DFT results

Within r²SCAN+rVV10, Ba3As2P (P-62m) is found to have a shear elastic modulus of 19 GPa and an E-modulus of 49 GPa.
Ca3Cu4Ge4 (Immm) was studied in r2SCAN, where its shear elastic modulus equals 50 GPa and its E-modulus equals 124 GPa.
Ba3InAs3 (Pnma) was studied in r²SCAN+rVV10, where its shear elastic modulus equals 20 GPa and its E-modulus equals 50 GPa.
rhombohedral Ti-Nb-Mo compound Ti2NbMo2 (R-3m, #166) was studied in r2SCAN, where its shear elastic modulus equals 57 GPa and its E-modulus equals 156 GPa.
Tl2TeS3 (Pnma) was studied in r²SCAN+rVV10, where its shear elastic modulus equals 9 GPa and its E-modulus equals 25 GPa.
Experimentally, CeO2 (Fm-3m) has a shear modulus of 82.7 GPa (cubic fluorite, ceramic, ultrasonic shear sound speed and XRD density) and a Young's modulus of 249 GPa (fluorite, polycrystal, 298 K). Within r2SCAN, cubic CeO2 is found to have a shear elastic modulus of 78.2 GPa and an E-modulus of 206 GPa.
tetragonal K3MgCo2F9 (potassium magnesium cobalt fluoride) (P4/mmm, #123) was studied in r²SCAN+U, where its shear elastic modulus equals 43 GPa and its E-modulus equals 109 GPa.
Mg2GeSiN4 (Pc) was studied in r2SCAN, where its shear elastic modulus equals 102 GPa and its E-modulus equals 256 GPa.
Within r2SCAN, trigonal LaIr2O6 (lanthanum iridium oxide) (P-31m, #162) is found to have a shear elastic modulus of 43 GPa and an E-modulus of 118 GPa.
Ti3Rh2Al (Fd-3m) was studied in r2SCAN, where its shear elastic modulus equals 68.3 GPa and its E-modulus equals 181 GPa.
Within r2SCAN, orthorhombic LiMgVO4 (lithium magnesium vanadium oxide) (Cmcm, #63) is found to have a shear elastic modulus of 61 GPa and an E-modulus of 152 GPa.
FeCo2Sn3 (Pmma) was studied in r2SCAN, where its shear elastic modulus equals 53 GPa and its E-modulus equals 135 GPa.